optB88-vdW predicts that SnBrI<sub>3</sub> (space group P2<sub>1</sub>) (at 2 GPa) has a computed smallest direct gap of 1.091 eV. DFT (r2SCAN) gives AgSr<sub>2</sub>LaSe<sub>4</sub> (space group P2/m) a computed smallest direct gap of 1.770 eV. DFT (r2SCAN) predicts that SrCaMgBiSb (space group Cmc2<sub>1</sub>) has a computed smallest direct gap of 1.011 eV. GW (G0W0@r2SCAN) predicts that Be<sub>2</sub>Cd<sub>2</sub>Se<sub>3</sub>Te (space group Pm) has a computed smallest direct gap of 1.812 eV. hybrid DFT (HSE06) predicts that stannite Cu<sub>2</sub>CdGeTe<sub>4</sub> (+1.6% uniaxial strain along [001]) has a computed smallest direct gap of 0.716 eV, an energy relative to the unstrained cell of 0.883 meV/atom and a uniaxial stress, positive in tension of 0.621 GPa. vdW-DF predicts that hexagonal LiO (space group P63/mmc) (+0.8% biaxial strain in the (10-10) plane) has a computed smallest direct gap of 2.224 eV. As measured, unstrained LiO (P63/mmc) has an optical gap of 3.0 eV (powder, 295 K, UV/Vis diffuse reflectance). DD-r2SCANH gives ScLu<sub>2</sub>AlO<sub>6</sub> (space group C2/m) a computed smallest direct gap of 6.420 eV. r2SCAN+rVV10 predicts that rhombohedral barium titanium oxide (space group R3m) (+0.8% biaxial strain in the (0001) plane) has a computed smallest direct gap of 3.168 eV. Experiment gives unstrained BaTiO3 (P4mm) a smallest direct gap of 3.05 eV (298 K, optical absorption). hybrid DFT (HSE06) gives NaTlSe<sub>2</sub>S (space group Cm) a computed smallest direct gap of 1.786 eV. SCAN predicts that delafossite silver aluminum oxide (space group R-3m) (+1.5% biaxial strain in the (10-10) plane) has a computed smallest direct gap of 3.103 eV. AK13 gives HgPbCl6 (space group R-3) a computed smallest direct gap of 1.154 eV. hybrid DFT (HSE06) predicts that In2ZrF6 (space group P-3m1) (-2.4% biaxial strain in the (0001) plane) has a computed smallest direct gap of 4.397 eV. hybrid DFT (HSE06) gives TlCdRhCl<sub>6</sub> (space group P312) (+1% biaxial strain in the (10-10) plane) a computed smallest direct gap of 3.421 eV, an energy relative to the unstrained cell of 0.510 meV/atom and a mean in-plane stress, positive in tension of 0.268 GPa. HISS gives Bi4Se4Br3Cl (space group Cm) a computed smallest direct gap of 2.085 eV. r2SCAN0 gives NaBeP (space group P-6m2) a computed smallest direct gap of 3.304 eV. r2SCANh gives ZnIn2SnN4 (space group I-4) (+2.25% shear strain between [100] and [001]) a computed smallest direct gap of 0.668 eV. DFT (r2SCAN) predicts that AlSbF6 (space group C2/m) has a computed smallest direct gap of 5.209 eV. SCAN0 gives ordered Sr<sub>0.5</sub>Ca<sub>0.5</sub>O (space group R-3m) a computed smallest direct gap of 6.222 eV. DFT-LDA gives Hf<sub>2</sub>NbV<sub>5</sub>S<sub>12</sub> (space group P1) a computed smallest direct gap of 0.408 eV. GLLB-SC gives B<sub>3</sub>As<sub>2</sub>Sb (space group P3m1) (-2.25% biaxial strain in the (10-10) plane) a computed smallest direct gap of 1.569 eV. GW (G0W0@HSE06) predicts that SrSn4Se2S3 (space group Immm) (on the lattice of SrPb4Se2S3) has a computed smallest direct gap of 0.755 eV. r2SCAN+rVV10 gives ScMoN<sub>3</sub> (space group Ama2) (+4.5% biaxial strain in the (100) plane) a computed smallest direct gap of 1.702 eV. r2SCAN0 predicts that Cd4Zn3S6Se (space group R3m) has a computed smallest direct gap of 2.702 eV. rev-vdW-DF2 predicts that Cs<sub>2</sub>AgAlCl<sub>6</sub> (space group Fm-3m) (on the lattice of Cs2KAlCl6) has a computed smallest direct gap of 2.146 eV.